DFT results

In experiments on unstrained P2Se5 (P21/c), the volume is 26.97 Å³/atom (295 K, diffraction). With optB88-vdW, we obtain for P2Se5 (Fdd2, No. 43) ((100) biaxial strain, ε = -2.4%) a volume of 27.8 Å³ per atom. As measured, BN (P63/mmc) at ambient pressure has a volume of 9.04 Å³/atom (diffraction). With LDA, we obtain for h-BN (P63/mmc, No. 194) (under 1.5 GPa) a volume of 8.2 Å³ per atom. Calculations on ordered Ge0.2Si0.8C (I-4m2, No. 119) ((001) biaxial strain, ε = +0.8%) with LDA yield a volume of 10.6 Å³ per atom. With r²SCAN, we obtain for Pd2SnGe (Pmn21) (-3% uniaxial strain along [100]) a volume of 17.7 Å³ per atom. Calculations on ordered In0.875Ga0.125As (Pm, No. 6) with r²SCAN yield a volume of 27.8 Å³ per atom. With LDA, we obtain for SnCdSe2 (P4mm, No. 99) a volume of 25.2 Å³ per atom. In the lab, TaLuO4 (P2/c) shows a volume of 11.92 Å³/atom (diffraction). Calculations on M'-TaLuO4 with MACE-MPA-0 (machine-learned potential) (remark: doubtful: it relaxed to a cell whose proportions differ from the given one's by over 8%) yield a volume of 12.6 Å³ per atom. With MACE-MPA-0 (machine-learned potential), we obtain for RuHfLaKO6 (F-43m, No. 216) a volume of 13.2 Å³ per atom.